Computed values

According to DFT-LDA, an ordered W₀.₅Mo₀.₅Si₂(110) slab (Imma, no. 74) (7.8 Å slab) has a density of states within about 0.2 eV of the Fermi energy of 0.446 states/eV per atom.
According to PET-OMat-S (machine-learned potential), ordered CoBr₀.₅Cl₂.₅ (Amm2, no. 38) (remark: doubtful: it includes the strain energy of another functional's geometry) has a formation enthalpy of -0.74 eV/atom.
According to WC, a tetragonal WSi₂(001) slab (3.9 Å slab) (remark: doubtful: it includes the strain energy of another functional's geometry) has a surface energy γ of 2.63 J/m².
At the LAK level, an isolated sheet of Ge₂Sc₂S₅ (P-3m1, no. 164) (1L nanosheet) shows a CBM depth below vacuum of 4.76 eV.
According to SevenNet-l3i5 (machine-learned potential), GeSi4 (C2/m) has a volume of 21.0 Å3/atom.
At the revPBE level, the (001) surface of TiRuGe (P4/nmm) (6.1 Å film) (remark: doubtful) shows a density of states within about 0.2 eV of the Fermi energy of 0.259 states/eV per atom.
At the PBE+D3(BJ) level, an isolated sheet of TaS₂ (R-3m, no. 166) (1L nanosheet) shows a formation enthalpy of -1.05 eV/atom.
At the DFT (PBE) level, WMo₂Si₆ (C222, no. 21) shows a lattice parameter a of 4.617 angstrom, a unit cell dimension b of 7.990 angstrom, a lattice constant c of 6.620 angstrom, a ρ of 7.401 g/cm^3, a mean nearest-neighbour (NN) spacing of 2.569 angstrom and a shortest interatomic distance of 2.559 angstrom.
At the DFT (PBE) level, tetragonal CsAuI₃ perovskite (I4/mmm, no. 139) shows a volume of 44.9 Å3/atom. In experiments on it, the volume is 41.49 Å³/atom (297 K, diffraction).
At the DFT (PBEsol) level, a LaGaSb₂(110) slab (C222₁, no. 20) (12.8 Å slab) shows a density of states within about 0.2 eV of the Fermi energy of 0.420 states/eV per atom.
According to DFT (r2SCAN), TiMoN₂ (P-6m2, no. 187) has a lattice parameter a of 3.512 angstrom and a lattice constant c of 4.267 angstrom.
At the hybrid DFT (HSE06) level, an isolated sheet of CuGaBr₄ (P2/m, no. 10) (3 monolayers) shows a theoretical bandgap energy of 1.58 eV.